First-principles data

δ′-NbN (P63/mmc), +0.5% biaxial strain in the (0001) plane by PET-OMat-S (machine-learned potential) (remark: without LO-TO splitting) -> highest Γ-point phonon frequency 641 cm^-1
Ga2S3 (Imm2, No. 44) by HSE06@PBE -> calculated band gap E_g 2.7 eV; vs observed: Ga2S3 (Cc): band gap 3.2 eV
cubic CaZrO3 (Pm-3m, No. 221) by TPSS (remark: doubtful) -> m_h* (harmonic average over directions) 1.282 m_0
β-Si3N4 by DFT (r2SCAN) -> m_h* (harmonic average over directions) 1.032 m_0
Ir3NiGeSi3 (Pm) by DFT (r2SCAN) -> mean Ir-site bond distance (CN = 10) 2.636 Å
Hf2ZrS6 (P-3m1, No. 164) by r²SCAN+D3(BJ) -> cell volume per atom 22 A^3/atom
Cs2OsCl3Br3 (Fmm2, No. 42) by DFT (PBEsol) -> net spin moment 0.2 μB/atom
BaSrTi2O6 (Fm-3m), +3% biaxial strain in the (001) plane by rigid-ion Morse (force field) -> cell volume per atom 13 A^3/atom
LiCuS (F-43m, No. 216) by PBEsol+D3(BJ) -> C44 52.79 GPa
CsCl-type MgPd (Pm-3m) by DFT (PBEsol) -> density of states N(E) averaged over approximately E_F ± 0.2 eV 0.451 states/eV per atom, average electron speed at the Fermi level 7.835 10⁵ m/s, Drude ħω_p (rms average over x, y and z) 7.599 eV, direction-averaged ρλ 8.042 10⁻¹⁶ Ω m²
wurtzite AlSb by DFT-LDA -> cell volume per atom 28 A^3/atom; vs observed: AlSb (F-43m): volume 28.86 Å³/atom (diffraction)
zinc-blende CdSe (F-43m) by PBE0 -> calculated minimum vertical band gap 1.921 eV; vs observed: band gap 1.7 eV (zincblende, 300 K)
GeSe (Ibam, No. 72) by PET-OMAD-S (machine-learned potential) (remark: doubtful: it includes the strain energy of another functional's geometry) -> energy relative to the rock-salt phase 91.55 meV atom⁻¹
Co3TeO6 (R3, No. 146) by DFT (PBEsol) (remark: not the ground state) -> heat of formation -0.8 eV/atom
FePdNiPt (P4/mmm, No. 123) by WC -> density of states N(E) averaged over approximately E_F ± 0.2 eV 0.886 states/eV per atom, spin polarization near E_F -57.03 %, maximum spin magnetic moment on a single atom 3.093 μ_B
Ti3NbB4 (Pm, No. 6) by DFT (PBE) -> density of states N(E) averaged over approximately E_F ± 0.2 eV 0.468 states/eV per atom
rock-salt ZrN (Fm-3m, No. 225) by rev-vdW-DF2 -> density of states N(E) averaged over approximately E_F ± 0.2 eV 0.335 states/eV per atom, average electron speed at the Fermi level 10.20 10⁵ m/s
Mg5S3SeTe (Imm2, No. 44) by MACE-MPA-0 (machine-learned potential) -> cell volume per atom 26 A^3/atom
BaFe2TiO6 (R3, No. 146) by r²SCAN+rVV10 -> net spin moment 0.0 μB/atom
NaVO2 (C2/m), -1% biaxial strain in the (001) plane by DFT (PBEsol) -> net spin moment 0.0 μB/atom
CaTiO3 (Amm2, No. 38) by rigid-ion Morse (force field) (remark: doubtful) -> cell volume per atom 11 A^3/atom; vs observed: CaTiO3 (Pnma): volume 11.17 Å³/atom (diffraction)
Nb4AsP3 (C2), +1.6% biaxial strain in the (001) plane by revTPSS -> density of states N(E) averaged over approximately E_F ± 0.2 eV 0.141 states/eV per atom
delta′-Ti2N by DFT (PBE) -> density of states N(E) averaged over approximately E_F ± 0.2 eV 0.413 states/eV per atom
In2Ga2P3As (R3m, No. 160), under biaxial strain of -1.5% in the (0001) plane by DFT (PBEsol) -> strain energy per atom 5.313 meV atom⁻¹, average in-plane stress (σ_xx + σ_yy)/2 (tensile > 0) -2.350 GPa